[DFT-PBEsol] ZnCdTe₂ (space group P4̄m2, No. 115) (remark: doubtful): ε_s = 12.2
[DFT (LDA)] PtAg₂ (space group P3̄m1, No. 164): DOS near E_F (about ±0.2 eV) = 0.349 states/eV per atom, ⟨v_F⟩ = 9.015 10⁵ m/s
[DFT-PBEsol] Zr₃Si (space group Pm3̄m, No. 221): E_f = -0.43 eV per atom [expt.: Zr3Si (P42/n): formation enthalpy = -0.564 eV/atom (single crystal, 298.15 K)]
[DFT (LDA)] lanthanum monohydride (space group P6₃/mmc, No. 194): volume per atom = 16.7 A^3/atom
[DFT-PBEsol] AlB2-type MgB2 (space group P6/mmm): lowest optical-branch frequency at the BZ center (negative for an imaginary mode) = 339.3 cm^-1, ρ_ph(300 K) in the ab plane = 6.035 μΩ·cm, phonon contribution to the c-axis resistivity at room temperature = 5.658 μΩ·cm, electron-phonon interaction constant lambda = 0.606, electron mean free path (EMFP) at room temperature = 19.42 nm [expt.: resistivity = 10 μΩ cm (AlB2 type, 300 K, clean sample), electron–phonon coupling constant = 0.89 (polycrystal, 87.7% dense, by McMillan's formula, McMillan formula with Tc = 39 K)]
[PET-OMAD-S (machine-learned potential)] HfSnS₄ (space group I4̄, No. 82): bulk elastic modulus = 12 GPa
[DFT-PBE] delafossite AgInO2 (space group R-3m): volume per atom = 15.3 A^3/atom [expt.: volume = 14.63 Å³/atom (diffraction)]
[DFT (LDA)] Cu₂InGaO₄ (space group R3̄m, No. 166): volume per atom = 12.1 A^3/atom